{"formula": "pyrite-type OsSe2", "case": "(001) in-plane biaxial strain of -3.6%", "xc": "DFT (LDA)", "average DOS within approximately ±0.4 eV of the Fermi level [states/eV per atom]": 0.081}
{"formula": "AlSbO4", "sg": "P3121, No. 152", "case": "pressurized to 3 GPa", "xc": "DFT (PBE)", "cell parameter a [angstrom]": 5.073, "lattice constant c [angstrom]": 11.76, "mass per unit volume [g/cc]": 4.042, "average nearest-neighbour interatomic distance [angstrom]": 1.784, "shortest bond length from Sb to its first coordination sphere [angstrom]": 1.885, "maximum first-shell Sb–neighbour separation r_max [angstrom]": 1.895}
{"formula": "Be5Fe2Al4", "sg": "C2/m, No. 12", "case": "(001) in-plane biaxial strain of -2.4%", "xc": "WC", "average DOS within approximately ±0.4 eV of the Fermi level [states/eV per atom]": 0.371}
{"formula": "NbCl5", "sg": "Cmcm, No. 63", "xc": "PBE+D3(BJ)", "V/N [Å^3/atom]": 26, "measured": "NbCl5 (C2/m): volume 26.79 Å³/atom (diffraction)"}
{"formula": "Al2TeO6", "sg": "Cmmm, No. 65", "xc": "DFT (PBE)", "enthalpy of formation [eV/atom]": -2.0}
{"formula": "NbO2", "sg": "P42/mnm, No. 136", "case": "keeping the VO2 lattice", "xc": "RPBE", "average DOS within approximately ±0.2 eV of the Fermi level [states/eV per atom]": 0.523}
{"formula": "rock salt MgSe", "xc": "DFT (PBE)", "electron effective mass [m_0]": 0.29}
{"formula": "WMo2N3", "sg": "Cm", "xc": "PET-MAD-S 1.6 (machine-learned potential)", "enthalpy of formation [eV/atom]": -0.4}
{"formula": "Fe3CoB4", "sg": "Imm2, No. 44", "case": "+1% strain applied along the [100] axis", "xc": "revPBE", "average DOS within approximately ±0.2 eV of the Fermi level [states/eV per atom]": 0.513, "spin polarization ratio near the Fermi energy [%]": -58.18, "max. atomic spin moment m_s [Bohr magnetons]": 1.742}
{"formula": "VSn3S6Se2", "sg": "P2/m", "case": "+1.6% biaxial strain in the (001) plane, other dimensions held", "xc": "DFT (LDA)", "total magnetic moment per atom [Bohr magnetons per atom]": 0.1}
{"formula": "SnSi5C6", "sg": "P3m1", "xc": "PET-OMat-S (machine-learned potential)", "bulk elastic modulus [GPa]": 183}
{"formula": "rhombohedral BaTiO3", "sg": "R3m, No. 160", "xc": "DFT (r2SCAN)", "V/N [Å^3/atom]": 13, "measured": "volume 12.84 Å³/atom (diffraction)"}
{"formula": "Zn4S3Te", "sg": "Cm", "case": "-1% biaxial strain in the (001) plane", "xc": "SevenNet-0 (machine-learned potential)", "E_strained − E_unstrained [meV/atom]": 1.182, "average in-plane stress (σ_xx + σ_yy)/2 (tensile > 0) [GPa]": -0.842}
{"formula": "Nb2Te5", "sg": "Cmmm, No. 65", "xc": "DFT (PBE)", "calculated band gap [eV]": 0.0}
{"formula": "Cu2NiSn", "sg": "Pm", "case": "+1% uniaxial strain along [100]", "xc": "MACE-MPA-0 (machine-learned potential)", "V/N [Å^3/atom]": 14, "measured": "unstrained Cu2NiSn (Fm-3m): volume 13.26 Å³/atom (diffraction)"}
{"formula": "Nb3W3Al2", "sg": "R32", "xc": "PET-OMAD-S (machine-learned potential)", "polycrystalline shear modulus in the Voigt-Reuss-Hill approximation [GPa]": 86.06, "Hill-averaged Young's modulus [GPa]": 224.5, "elastic stiffness coefficient c11 [GPa]": 301.6, "elastic stiffness coefficient c12 [GPa]": 130.7, "elastic stiffness coefficient c13 [GPa]": 143.6, "elastic stiffness coefficient c33 [GPa]": 284.4}